DFT results

Ca7GeO32Sr24 in R3m was studied in DFT-r2SCAN, where its incompressibility equals 93 GPa.
Mg3SeS2 in P-3m1 was studied in r²SCAN+rVV10, where its incompressibility equals 76 GPa.
the (211) pyrochlore Mn2O7Y2 surface was studied in HSE06, as a correction to r²SCAN+rVV10 (remark: a learned potential puts a cut that couldn't be used 0.44 J/m² lower), where its ionisation energy calculated with HSE06 equals 6.71 eV and its EA (HSE06, most stable surface) equals 3.95 eV.
Within a calculation of effective masses (r²SCAN on HSE06's structure, without spin-orbit coupling), Mg2GeSiN4 in Pc is found to have an electron density-of-states effective mass of 0.31 m_e, a DOS effective mass m_d* for holes of 2.27 m_e, an average hole effective mass of 2.02 m_e, a closest approach in energy of the next band to the lowest conduction band in the vicinity of the CBM of 1.80 eV, a smallest principal value of the conduction-band effective mass tensor of 0.31 m_e and an effective electron mass m_n* in the direction of largest mass of 0.33 m_e.
O6Sn2Ti in P4_2/mnm was studied in DFT-HSE06 (remark: the crystal is unstable), where its energy required to liberate one O2 molecule equals 4.88 eV per molecule.
GaS27Zn26 in F-43m was studied in DFT-PBEsol, where its atomic volume equals 19.4 A^3/atom.
Within DFT-r2SCAN, La3O6Sn in R3 is found to have an atomic volume of 17.5 A^3/atom.
K3O12Ta4 in Im-3m was studied in DFT-HSE06, where its calculated bandgap equals 0.00 eV.
Within r²SCAN+rVV10, hexagonal LiSbZn (remark: another defect is cheaper) is found to have a ΔE for the lowest-energy site swap of two unlike atoms of 1.29 eV.
Within DFT-r2SCAN, BeS4Zn3 in R3m is found to have a shear elastic modulus of 40 GPa and a Young's modulus E of 102 GPa.
Within DFT-r2SCAN, a neutral W vacancy in Lu2O6W in P2/c is found to have a change in total cell magnetization due to one vacancy of 0.00 μB.
the (11-26) As4HgIn4Se surface in R3m was studied in r²SCAN+rVV10 (remark: perhaps lowered by a distortion), where its γ_surf equals 0.76 J/m^2.
Within r²SCAN, against HSE06's band edges, interstitial H in Y4C7 in P21/c is found to have a formation energy of H_i⁺ at the VBM of -0.24 eV.
The (311) surface of Y15WAu16 in Fm-3m was studied in DFT-r2SCAN, where its γ_surf equals 1.20 J/m^2.
the (0001) PdTc3 surface in P6_3/mmc was studied in RPA, on RPBE's structures, where its hydrogen adsorption energy in the random phase approximation equals -0.96 eV, its CO adsorption energy (RPA) equals -1.35 eV and its adsorption energy difference (H minus CO) in the random phase approximation equals 0.40 eV.
the (031) C2TaV3 surface in Imma was studied in r²SCAN+rVV10, where its γ_surf equals 3.20 J/m^2.
The (211) surface of Nb6FeRh in Pm-3 was studied in DFT-r2SCAN, where its γ_surf equals 2.59 J/m^2.
Within DFT-r2SCAN, GdCoSi in P4/nmm is found to have a formation enthalpy of -0.67 eV per atom.
Within PET-MAD, on structures that it relaxed and DFT didn't, the (103) surface of DyNi2As2 in I4/mmm (remark: on (103), nearest to Ni) is found to have a dissociative adsorption energy of CH4 with fragments on neighboring sites, relaxed and evaluated with a machine-learned potential of 1.25 eV.
Within r²SCAN+rVV10, orthorhombic BiFeO3 is found to have an atomic volume of 11.8 A^3/atom. In the lab, BiFeO3 (R3c) shows a volume of 12.47 Å³/atom (295 K, diffraction).
AlSe3Si in P-31m was studied in r²SCAN+rVV10, where its density ρ equals 4.25 g cm⁻³, its energy relative to competing phases equals 1 meV/atom and its cohesive energy equals 4.06 eV per atom.
Al3CN3Si in Pm (start: r²SCAN, carriers: electrons) was studied in G₀W₀@r²SCAN, where its minimum eigenvalue of the G0W0 electron effective mass tensor equals 0.37 m_e, its maximum eigenvalue of the G0W0 electron effective mass tensor equals 0.51 m_e, its assured m*_DOS,e (G₀W₀) equals 0.65 m_e, its electron complexity factor (G0W0) equals 2 and its assured Fermi surface complexity factor for electrons from G0W0 equals 2.
Within r²SCAN+rVV10, K2In2Sb3 in P21/c is found to have a formation enthalpy of -0.48 eV per atom.
Mg4Mo2O9 in C2/c was studied in r²SCAN+U, where its shear elastic modulus equals 72 GPa and its Young's modulus E equals 188 GPa.